InGaS3 (P61): calculated and measured properties

### Lattice constant a
| source | value | notes |
|---|---|---|
| hybrid DFT (HSE06) | 6.789 Å | calculated |
| DFT (r2SCAN) | 6.769 Å | calculated |
| expt. | 6.631 Å | single crystal, 100 K, single-crystal X-ray diffraction |
| expt. | 6.6 Å | hexagonal, single crystal, 100 K, single-crystal X-ray diffraction |

### Lattice constant c
| source | value | notes |
|---|---|---|
| DFT (r2SCAN) | 18.06 Å | calculated |
| hybrid DFT (HSE06) | 18.14 Å | calculated |
| expt. | 17.929 Å | single crystal, 100 K, single-crystal X-ray diffraction |
| expt. | 17.9 Å | hexagonal, single crystal, 100 K, single-crystal X-ray diffraction |

### Band gap
| source | value | notes |
|---|---|---|
| DFT-PBEsol | 2.05 eV | calculated |
| TPSS | 2.37 eV | calculated |
| hybrid DFT (HSE06) | 3.21 eV | calculated |
| TASK | 3.49 eV | calculated |
| DD-r2SCANH with spin-orbit coupling | 3.71 eV | calculated |
| GAM | 2.49 eV | calculated |
| G₀W₀@r2SCAN, by G0W0, as the ionisation rates use it | 3.54 eV | calculated |
| G0W0 with spin-orbit coupling | 3.50 eV | calculated |
| WC | 2.04 eV | calculated |
| SCAN | 2.60 eV | calculated |
| BLYP | 2.23 eV | calculated |
| mBJ | 3.34 eV | calculated |
| r2SCANh | 3.25 eV | calculated |
| DFT (r2SCAN) | 2.65 eV | calculated |
| expt. | 2.73 eV | imaging spectroscopic ellipsometry |